When tetragonal Au2AgAl [P4/mmm] is calculated with HSE12s, the DOS within ~0.2 eV of EF is 0.211 states/eV per atom and the mean magnitude of the group velocity on the Fermi surface is 13.27 10⁵ m/s.
When Mg2AuCu [Fm-3m] is calculated with hybrid DFT (HSE06), the DOS within ~0.2 eV of EF is 0.237 states/eV per atom and the mean magnitude of the group velocity on the Fermi surface is 14.08 10⁵ m/s.
When cubic MnFe7 [Fm-3m] is calculated with hybrid DFT (HSE06), the DOS within ~0.2 eV of EF is 0.489 states/eV per atom, the DOS spin polarization near EF is -48.67 % and the largest local magnetic moment (spin contribution) is 3.969 Bohr magnetons.
We ran DFT (r2SCAN) on tetragonal Ta3Be2 [P4/mbm] (in the Ta3B2 lattice) and found that its DOS within ~0.2 eV of EF is 0.743 states/eV per atom.
When trigonal Pt2CuB [P-3m1] (in the Pt2AgB lattice) is calculated with DFT (LDA), the DOS within ~0.2 eV of EF is 0.285 states/eV per atom and the mean magnitude of the group velocity on the Fermi surface is 6.503 10⁵ m/s.
When VMo2CrO6 [R3] (at 6 GPa) is calculated with DFT (PBEsol), the DOS within ~0.2 eV of EF is 0.436 states/eV per atom.
We ran r2SCAN+rVV10 on orthorhombic HfZrPt2Ga4 [Amm2] (P = 8 GPa) and found that its DOS within ~0.2 eV of EF is 0.317 states/eV per atom.
We ran DFT (r2SCAN) on rock-salt tantalum carbide and found that its DOS within ~0.2 eV of EF is 0.300 states/eV per atom, its mean magnitude of the group velocity on the Fermi surface is 9.977 10⁵ m/s, its ħω_p (directional average) is 8.453 eV and its orientation-averaged ρλ product is 6.976 10⁻¹⁶ Ω m². As measured, TaC (Fm-3m) has a plasma energy of 7.9 eV (fit to optical phase data).
When tetragonal ZrNi2Si2 [I4/mmm] is calculated with BLYP, the DOS within ~0.2 eV of EF is 0.589 states/eV per atom.
When tetragonal ZrIn2Al [I-4m2] is calculated with DFT (PBEsol), the DOS within ~0.2 eV of EF is 0.358 states/eV per atom, the mean magnitude of the group velocity on the Fermi surface is 6.082 10⁵ m/s, the Voigt–Reuss–Hill shear modulus is 62.77 GPa, the Hill-averaged Young's modulus is 154.2 GPa, the elastic tensor component C11 is 159.2 GPa and the elastic tensor component C12 is 87.71 GPa.
We ran DFT (r2SCAN) on orthorhombic ordered Hf0.25Zr0.75C [Cmmm] and found that its DOS within ~0.2 eV of EF is 0.127 states/eV per atom.
When cubic Li2RhGa [F-43m] is calculated with hybrid DFT (HSE06), the DOS within ~0.2 eV of EF is 0.279 states/eV per atom and the mean magnitude of the group velocity on the Fermi surface is 9.229 10⁵ m/s.
When hexagonal LaCuSi [P-6m2] (in the LaZnSi lattice) is calculated with DFT (r2SCAN) (remark: doubtful: the cells may be in different spin or electronic states, so their differences needn't come from the stated change), the DOS within ~0.2 eV of EF is 0.630 states/eV per atom, the mean magnitude of the group velocity on the Fermi surface is 2.650 10⁵ m/s, the ħω_p (directional average) is 2.736 eV, the ħω_p,ab is 3.109 eV, the c-axis Drude plasma frequency is 1.768 eV and the orientation-averaged ρλ product is 23.94 10⁻¹⁶ Ω m².
When rhombohedral Au2AgSi [R-3m] is calculated with BEEF-vdW, the DOS within ~0.2 eV of EF is 0.317 states/eV per atom and the mean magnitude of the group velocity on the Fermi surface is 9.280 10⁵ m/s.
When tetragonal Hf2NiGa [P4/mmm] is calculated with DFT (LDA), the DOS within ~0.2 eV of EF is 0.807 states/eV per atom and the mean magnitude of the group velocity on the Fermi surface is 3.324 10⁵ m/s.
When cubic ordered Mg0.5Zn0.5Lu [Fm-3m] is calculated with HISS, the DOS within ~0.2 eV of EF is 0.572 states/eV per atom, the mean magnitude of the group velocity on the Fermi surface is 4.790 10⁵ m/s, the Voigt–Reuss–Hill shear modulus is 37.49 GPa, the Hill-averaged Young's modulus is 91.65 GPa, the elastic tensor component C11 is 81.78 GPa and the elastic tensor component C12 is 41.61 GPa.
When hexagonal Hf2ScN [P6_3/mmc] is calculated with r2SCAN+SOC, the DOS within ~0.2 eV of EF is 0.771 states/eV per atom.
We ran WC on tetragonal HfZr2Au [P4/mmm] and found that its DOS within ~0.2 eV of EF is 0.745 states/eV per atom and its mean magnitude of the group velocity on the Fermi surface is 2.799 10⁵ m/s.
We ran DFT (r2SCAN) on AuSO4 [I-4] and found that its DOS within ~0.2 eV of EF is 0.678 states/eV per atom.
We ran HSE12s on orthorhombic AuSnSb [Pmn2_1] (in the NiSnSb lattice) and found that its DOS within ~0.2 eV of EF is 0.356 states/eV per atom.
We ran DFT (LDA) on Sr2Zn3 [Immm] and found that its DOS within ~0.2 eV of EF is 0.529 states/eV per atom.
When TiRuAu2 [P4/mmm] is calculated with DFT (LDA), the DOS within ~0.2 eV of EF is 0.428 states/eV per atom and the mean magnitude of the group velocity on the Fermi surface is 2.282 10⁵ m/s.
We ran SCC-DFTB (tight binding) on Ag [Fm-3m] (+1.5% biaxial strain in the (111) plane) and found that its DOS within ~0.2 eV of EF is 0.339 states/eV per atom, its mean magnitude of the group velocity on the Fermi surface is 11.67 10⁵ m/s, its E_strained − E_unstrained is 3.366 meV per atom and its mean in-plane stress (negative in compression) is 1.838 GPa.
When hexagonal YNiAs [P6_3/mmc] is calculated with TPSS, the DOS within ~0.2 eV of EF is 0.422 states/eV per atom.